First-principles data

Compound & Space group & System & Method & Computed E_gap [eV] & observed \\
\hline
Bi8O8S3Te & C2/m & - & r2SCAN meta-GGA & 0.57 & - \\
Pd2Te & - & (001) film, about 12 Å thick, with Ni for the outermost Pd & DFT (PBEsol) & 0.00 & - \\
Fe2PdNi6 & C2/m & (001) surface, 7.1 Å film & HSE06 hybrid DFT & 0.00 & - \\
CoPTe & P21/c & (010) surface, 11.5 Å film & r2SCAN meta-GGA & 0.00 & - \\
Hf2S6Ti & P-31m & 2D slab, number of layers: 1 & DFT-LDA & 0.64 & - \\
BaCrO4 & I41/amd & (110) surface, 8.3 Å film & HSE06 hybrid DFT & 4.02 & bulk BaCrO4 (Pnma): band gap 2.63 eV (powder, UV-visible diffuse reflectance) \\
(11-20)-oriented IrKS2 surface & R-3m & film thickness 7.4 Å & HSE06 hybrid DFT & 1.38 & - \\
Pd2Sc3Zn & P4/mmm & - & HSEsol & 0.00 & - \\
(110)-oriented NaCl-type scandium monoselenide surface & - & film thickness 15.3 Å & HSE06 hybrid DFT & 0.00 & - \\
Na2BeGeCl6 & R3 & - & evGW@r2SCAN & 7.18 & - \\
Mg3Zr4 & - & (101) film, about 9 Å thick ({771} on the underlying cubic axes), with Cd for the outermost Mg & HSE06 hybrid DFT & 0.00 & - \\
AlGa4N3P2 & C2 & - & r2SCAN meta-GGA & 1.82 & - \\
TaW5Mo6 & Immm & (001) surface, 13.4 Å film & HSE06 hybrid DFT & 0.00 & - \\
Mo3S2SeTe3 & Cm & 2D slab, number of layers: 1 & r2SCAN+rVV10 & 1.38 & - \\
Al3Co2 & P-3m1 & - & DFT (PBEsol) & 0.00 & - \\
IrSn2 & Fm-3m & (311) surface, 5.7 Å film & r2SCAN+SOC & 0.00 & bulk IrSn2 (Fm-3m): band gap 0 eV (a metal, no gap) \\
BaAuSbSe3 & P21/m & (010) surface, 6.1 Å film & HSE06 hybrid DFT & 1.63 & - \\
(100)-oriented Ag2Pt surface & P2/m & film thickness 13.8 Å & r2SCAN meta-GGA & 0.00 & - \\
GaIn2N4Sc & C2/m & - & HSE06 hybrid DFT & 1.97 & - \\
CrN5Ti2Zr2 & I4/mmm & - & HSE06 hybrid DFT & 0.00 & - \\
(100)-oriented BiIn3Se surface & P2_1/m & film thickness 13.0 Å & HSE06 hybrid DFT & 0.00 & - \\
(10-11)-oriented Au2Ni3Sn2 surface & R-3m & film thickness 11.0 Å & r2SCAN meta-GGA & 0.00 & - \\
Ir2Ni & Immm & - & LDA (VWN) & 0.00 & - \\
CuY3 & P4/mmm & - & r2SCAN meta-GGA & 0.00 & - \\